Simulation summary

Q: What does r2SCANh give for CGe3Si4 (space group C2)?
A: The calculated largest gap near EF is 1.140 eV and the calculated electronic gap between occupied and empty levels is 1.140 eV.

Q: What does PBEsol give for Ca4Bi6O13 (calcium bismuth oxide) (space group Amm2)?
A: The calculated largest gap near EF is 1.801 eV and the calculated electronic gap between occupied and empty levels is 1.801 eV.
In the lab, Ca4Bi6O13 (Amm2) shows a band gap of 2.82 eV (powder, diffuse reflectance).

Q: What does GW (G₀W₀@r2SCAN) give for P at the Se position in a sheet of HfPtS3Se (25% P doping)?
A: The calculated largest gap near EF is 1.944 eV and the calculated electronic gap between occupied and empty levels is 1.944 eV.

Task: estimate the HSE06 result for Cl at the S position in AlCuSTe (space group I212121) (1 in every 8 substituted).
Answer: calculated largest gap near EF 1.834 eV and calculated electronic gap between occupied and empty levels 0.000 eV

Q: What does DD-r2SCANH give for Lu2S2Te (space group Immm)?
A: The calculated largest gap near EF is 2.821 eV and the calculated electronic gap between occupied and empty levels is 2.821 eV.

Task: estimate the HSE06 result for Se at the As position (site 1 of 6) in InGaAl4As6 (indium gallium aluminum arsenide) (space group P3m1) (1 in every 24 substituted).
Answer: calculated largest gap near EF 1.090 eV and calculated electronic gap between occupied and empty levels 0.000 eV

Task: estimate the HSE06 result for Ga at the Pb position in BaPbHf2O6 (barium lead hafnium oxide) (space group Amm2) (1 in every 4 substituted).
Answer: calculated largest gap near EF 2.030 eV, calculated electronic gap between occupied and empty levels 2.030 eV, net μ_spin per cell 1 μ_B and maximum spin magnetic moment on a single atom 0.224 μ_B

Task: estimate the DD-PBE0 result for Lu substituting for Sc in wolframite-type ScTaO4 (space group P2/c) (1 in 4).
Answer: calculated largest gap near EF 6.276 eV and calculated electronic gap between occupied and empty levels 6.276 eV